Simulation summary

According to DD-PBE0, LaO₆PbSrTa [Cm] has a theoretical smallest valence-to-conduction band gap at the same k-point of 5.067 eV.

At the GW (G0W0 from r²SCAN) level, AgCdGaSSe₂ [P1] (lattice parameters set to MgAgGaSe₂S values) shows a theoretical smallest valence-to-conduction band gap at the same k-point of 1.141 eV.

In experiments on GaN (P63mc), the band gap is 3.39 eV (bulk). At the r²SCAN0 level, NaCl-type GaN shows a theoretical smallest valence-to-conduction band gap at the same k-point of 5.195 eV.

At the HSEsol+SOC level, F₆GeSr [R3̄] shows a theoretical smallest valence-to-conduction band gap at the same k-point of 8.901 eV, a G_H of 10.68 GPa, a VRH-averaged elastic modulus E of 19.06 GPa, an elastic stiffness constant C11 of 18.86 GPa, an elastic stiffness constant C12 of -10.90 GPa and an elastic stiffness constant C13 of 4.06 GPa.

According to HSE06, ordered In₀.₂Ga₀.₂Al₀.₆N [R3m] (biaxially strained by -1.5% in the (0001) plane) has a theoretical smallest valence-to-conduction band gap at the same k-point of 2.362 eV.

According to r²SCAN+D3(BJ), TiPtS4 [P-3m1] (on the lattice of TiPtSe4) has a theoretical smallest valence-to-conduction band gap at the same k-point of 0.562 eV.

At the r²SCAN+D3(BJ) level, CaS₃ [Aea2] shows a theoretical smallest valence-to-conduction band gap at the same k-point of 1.157 eV.

According to DD-r²SCANH, Ba₅P₄ [Cmce] (biaxially strained by -1.5% in the (001) plane) has a theoretical smallest valence-to-conduction band gap at the same k-point of 1.954 eV.

Experimentally, unstrained Hf3N4 (cubic Th3P4 type, I-43d) has a band gap of 1.8 eV (nearly direct; spectroscopy combined with theory, soft X-ray spectroscopy). At the HSE06 level, cubic Hf₃N₄ (-1.5% strain applied along the [110] axis) shows a theoretical smallest valence-to-conduction band gap at the same k-point of 1.906 eV.

According to LAK, O₄Pb₃ [Pbam] has a theoretical smallest valence-to-conduction band gap at the same k-point of 2.003 eV.

At the HSE06 level, BaS₂ [I4/mcm] shows a theoretical smallest valence-to-conduction band gap at the same k-point of 2.598 eV.

According to HSEsol, ordered Ga₀.₈Al₀.₂As₀.₂P₀.₈ [R3m] has a theoretical smallest valence-to-conduction band gap at the same k-point of 2.155 eV.

At the HSE06 level, BaBr₆Ni [R3̄m] (remark: doubtful) shows a theoretical smallest valence-to-conduction band gap at the same k-point of 0.752 eV.

Experiment gives unstrained CdLi2S4Sn (Pmn21) a band gap of 3.26 eV (powder, diffuse reflectance). According to HSE06, CdLi₂S₄Sn [I4̄2m] (biaxially strained by +3% in the (001) plane) has a theoretical smallest valence-to-conduction band gap at the same k-point of 2.728 eV.

According to GW (G0W0 from PBEsol), BiCdCl₆Tl [P312] has a theoretical smallest valence-to-conduction band gap at the same k-point of 5.231 eV.

At the evGW@r²SCAN level, AsCa₄OSb [I4mm] (biaxially strained by +0.8% in the (100) plane) shows a theoretical smallest valence-to-conduction band gap at the same k-point of 2.884 eV.